r2SCAN gives Ga$_2$In$_5$As$_2$Sb$_5$ (#160) (at 1 gigapascals) a cell volume per atom of 31 Å3/atom.
r2SCAN+rVV10 predicts that Sb$_2$B$_3$N$_3$P$_2$ (#160) has a cell volume per atom of 12 Å3/atom.
PBEsol predicts that Bi$_2$InCo$_2$ (#11) has a cell volume per atom of 20 Å3/atom.
PET-MAD-S 1.6+D3(BJ) (machine-learned potential) predicts that CGa$_4$F$_6$O (#160) (at 1 gigapascals) has a cell volume per atom of 17 Å3/atom.
r2SCAN+D3(BJ) gives Mo$_2$NbSe$_4$Te$_2$ (#187) (uniaxially strained by +0.8% along [11$\bar{2}$0]) a cell volume per atom of 23 Å3/atom.
PBEsol gives IrCuZnGa (I-4m2) (+2.4% biaxial strain in the (001) plane) a cell volume per atom of 13 Å3/atom.
MACE-MPA-0 (machine-learned potential) predicts that Ag$_3$ScAs$_2$O$_8$ (#12) has a cell volume per atom of 14 Å3/atom.
MACE-MPA-0 (machine-learned potential) gives CrCu2ZnN (P4/mmm) (-4.5% biaxial strain in the (001) plane) a cell volume per atom of 11 Å3/atom.
r2SCAN predicts that Ba2ZnB2O6 (R-3m) has a cell volume per atom of 13 Å3/atom. Experimentally, Ba2ZnB2O6 (Pca21) has a volume of 15.12 Å³/atom (diffraction).
EAM (force field) predicts that AlAu$_3$ (#139) has a cell volume per atom of 17 Å3/atom.
GFN1-xTB (tight binding) gives Ge$_3$Si$_2$C (#156) (at 8 gigapascals) a cell volume per atom of 18 Å3/atom.
r2SCAN predicts that ordered Mg$_{0.25}$Cd$_{0.75}$S$_{0.25}$Se$_{0.75}$ (#156) (-4.5% isotropic strain within the (0001) plane) has a cell volume per atom of 26 Å3/atom.
PBEsol gives HgGaSbS (R3m) a cell volume per atom of 27 Å3/atom.
PET-OMAD-S (machine-learned potential) gives CoNbTa$_2$Zr$_2$ (#12) (uniaxially strained by +2% along [001]) a cell volume per atom of 18 Å3/atom.
r2SCAN gives Hg$_4$CdMgS$_6$ (#8) (uniaxially strained by -1.6% along [100]) a cell volume per atom of 25 Å3/atom.
MACE-MPA-0 (machine-learned potential) predicts that URhIn (P-62m) (+1% biaxial strain in the (0001) plane) has a cell volume per atom of 21 Å3/atom.
HSE06 predicts that ordered Cd$_{0.5}$Hg$_{0.5}$S (#33) (+0.75% isotropic strain within the (001) plane) has a cell volume per atom of 26 Å3/atom.
MS1 predicts that BiSbO$_2$Se (#65) has a cell volume per atom of 18 Å3/atom.
rVV10 gives chloroaniline (#11) a cell volume per atom of 11 Å3/atom.
PBEsol predicts that Ta$_4$Ca$_3$NaN$_8$ (#166) (uniaxially strained by -1.5% along [11$\bar{2}$0]) has a cell volume per atom of 12 Å3/atom.
PBEsol gives Cu$_3$AsS$_2$Se$_2$ (#42) (+0.8% isotropic strain within the (100) plane) a cell volume per atom of 20 Å3/atom.
PBEsol gives CaIrO3-type gallium oxide (#63) a cell volume per atom of 9 Å3/atom. In the lab, Ga2O3 (C2/m) shows a volume of 10.44 Å³/atom (273 K, diffraction).
PBEsol gives ZnRuBa$_2$O$_6$ (#225) (remark: not the ground state) a cell volume per atom of 13 Å3/atom.
PET-OMat-S (machine-learned potential) predicts that cobalt disilicide (#12) has a cell volume per atom of 13 Å3/atom. Experiment gives CoSi2 (Fm-3m) a volume of 12.87 Å³/atom (diffraction).